{"formula": "tetragonal FeMnGe₄", "sg": "I422, #97", "xc": "PBEsol", "atomic volume [Å^3/atom]": 14}
{"formula": "Hg4Zn2Se3Te3", "sg": "Pm", "xc": "PET-OMat-S (machine-learned potential)", "atomic volume [Å^3/atom]": 31}
{"formula": "trigonal ordered Mo₀.₅W₀.₅S₂", "sg": "P-3m1, #164", "xc": "PBE+D3(BJ)", "atomic volume [Å^3/atom]": 17}
{"formula": "Ta3Mn8Hg", "sg": "Cm", "xc": "PBE", "atomic volume [Å^3/atom]": 13}
{"formula": "karelianite (V₂O₃)", "case": "uniaxial strain ε = +2% along [1-100]", "expt.": "unstrained V2O3 (R-3c): volume = 9.86 Å³/atom (diffraction)", "xc": "PET-OMat-S (machine-learned potential)", "atomic volume [Å^3/atom]": 11}
{"formula": "rutile SnO2", "sg": "P42/mnm", "case": "-2% uniaxial strain along [001]", "expt.": "unstrained SnO2 (P42/mnm): volume = 11.92 Å³/atom (diffraction)", "xc": "LDA", "atomic volume [Å^3/atom]": 12}
{"formula": "Hf3GeO8", "sg": "Cmmm", "xc": "PBEsol", "atomic volume [Å^3/atom]": 10}
{"formula": "rutile GeO₂", "case": "ε_biax = +1.6% in the (001) plane", "expt.": "unstrained GeO2 (P42/mnm): volume = 9.22 Å³/atom (diffraction)", "xc": "LDA", "atomic volume [Å^3/atom]": 9}